Computed values

When LaMgRh3Si [P-6m2] is calculated with DFT (r2SCAN), the cell volume per atom is 17.5 A^3/atom.
We ran DFT (r2SCAN) on ordered Mg0.5Zn0.5Fe2O4 [R3m, No. 160] and found that its largest local moment is 3.86 μ_B, its magnetization is 0.79 T and its min(E_non-FM) − EFM is -198 meV per magnetic atom. When Mg0.5Zn0.5Fe2O4 (alloy, Fd-3m) is measured, the saturation magnetisation is 0.35 T (ceramic).
When ErHoN2 [R-3m, No. 166] is calculated with hybrid DFT (HSE06) (remark: 4f levels left out), the computed minimum direct energy gap is 1.34 eV.
When Sr(N3)2 (strontium azide) [I422, No. 97] is calculated with DD-RSH-CAM with spin-orbit coupling, the computed band gap is 7.16 eV.
We ran DFT (r2SCAN) on N2NaV [R-3m, No. 166] and found that its total magnetic moment per atom is 0.00 μB/atom.
When Ge4MnTe5 [Pmn21, No. 31] is calculated with DFT (r2SCAN), the cell volume per atom is 29.1 A^3/atom.
When LiTcTi2 [P4/mmm, No. 123] is calculated with DFT (r2SCAN), the enthalpy of formation is -0.10 eV per atom.
When Cl4MnSr [P2/c, No. 13] is calculated with r2SCAN+U, the enthalpy of formation is -2.21 eV per atom.
We ran DFT (r2SCAN) on Mg3Ru8Sn5 [Pm-3m, No. 221] and found that its cell volume per atom is 15.7 A^3/atom.
When CaF5Mn [C2/c, No. 15] is calculated with DFT (r2SCAN), the cell volume per atom is 14.4 A^3/atom. In experiments on CaF5Mn (P2/c), the volume is 14.28 Å³/atom (293 K, diffraction).
We ran r2SCAN+rVV10 on Br6PtSn [R3, No. 146] and found that its computed minimum direct energy gap is 1.06 eV.
When L11 silver antimony telluride is calculated with hybrid DFT (HSE06), the computed band gap is 0.00 eV. Experimentally, AgSbTe2 (alloy, Fm-3m) has a band gap of 0.3 eV (optical reflectance).
When NaH4BO4 (sodium metaborate dihydrate) [Pba2, No. 32] is calculated with Slack's formula on r2SCAN+rVV10's elastic constants, the lattice thermal conductivity estimated with the Slack equation at 300 K is 0.7 W m-1 K-1.
When CaMg(CO3)2 (calcium magnesium carbonate) [P21/c, No. 14] is calculated with DFT (r2SCAN), the cell volume per atom is 10.9 A^3/atom. Measurements on CaMg(CO3)2 (R-3) find a volume of 10.67 Å³/atom (diffraction).
We ran r2SCAN+rVV10 on Cr2H9N3 [R3m, No. 160] and found that its cell volume per atom is 9.2 A^3/atom.
We ran diffusion Monte Carlo on cohesion (with LDA's fixed nodes) on AsCa3N [Pnma, No. 62] and found that its DMC cohesive energy is 3.86 eV per atom.
We ran r2SCAN+rVV10 on ClHoO3Ti [C2/m, No. 12] and found that its density ρ is 5.64 g/cm³ and its energy relative to the most stable decomposition products is -20 meV atom⁻¹.
We ran hybrid DFT (HSE06) on BaCu2F8 [I422, No. 97] and found that its computed band gap is 4.07 eV.
We ran DFT-PBE on Ir7Si6Y4 [Im-3m, No. 229] and found that its cell volume per atom is 16.7 A^3/atom.
We ran DFT (r2SCAN) on BeCaN3V [Cc, No. 9] and found that its total magnetic moment per atom is 0.00 μB/atom.
When Cs2BiCl6 [Fm-3m] is calculated with r2SCAN+rVV10, the density ρ is 4.09 g/cm³, the energy relative to the most stable decomposition products is 10 meV atom⁻¹, the cohesive energy per atom is 3.01 eV per atom and the electronic DOS g(EF) is 0.48 per eV per atom.
We ran HSEsol on Rb2LaBr5 [Pnma] and found that its computed minimum direct energy gap is 5.43 eV, its density ρ is 4.28 g/cm³ and its energy relative to the most stable decomposition products is -34 meV atom⁻¹.
We ran DFT (r2SCAN) on Be2(BO3)F·H2O [P1, No. 1] and found that its density ρ is 2.00 g/cm³, its energy relative to the most stable decomposition products is -1 meV atom⁻¹ and its cohesive energy per atom is 5.49 eV per atom.
We ran a learned potential, which relaxed it where DFT didn't on MnSe4Tl2 [I-42d, No. 122] and found that its MLIP-optimized volume is 29.48 A^3/atom, its ML-potential formation energy at its own relaxed geometry is -0.358 eV per atom and its ML-predicted energy above hull at the ML-relaxed geometry is 122 meV atom⁻¹.
We ran DFT (r2SCAN) on RbAlF4 [Cmcm] and found that its density ρ is 3.52 g/cm³ and its cohesive energy per atom is 4.94 eV per atom.
When Mn3NiO12Y4 [P-1, No. 2] is calculated with r2SCAN+U, the cell volume per atom is 11.1 A^3/atom.
When TaTe2Br6 [P-1] is calculated with hybrid DFT (HSE06), the computed minimum direct energy gap is 1.28 eV.
When AgAsEu [P63/mmc, No. 194] is calculated with DFT (r2SCAN), the cell volume per atom is 23.7 A^3/atom. As measured, it has a volume of 23.86 Å³/atom (diffraction).
When Ru2ScTa [Fm-3m, No. 225] is calculated with DFT (r2SCAN), the computed band gap is 0.00 eV.
We ran r2SCAN linear response, Monte Carlo on MgCoH3 [Pm-3m] and found that its antiferromagnetic ordering temperature T_N from linear-response exchange parameters is 967 K.
When Ba3Fe3O8 [P-3m1, No. 164] is calculated with DFT (r2SCAN) (remark: the magnetic order is undecided), the largest local moment is 3.75 μ_B, the magnetization is 0.22 T, the absolute spin polarisation at the Fermi level is 100 % and the min(E_non-FM) − EFM is -176 meV per magnetic atom.
When Ni4Zn5Sb4 [P-43m] is calculated with DFT (r2SCAN), the total magnetic moment per atom is 0.00 μB/atom.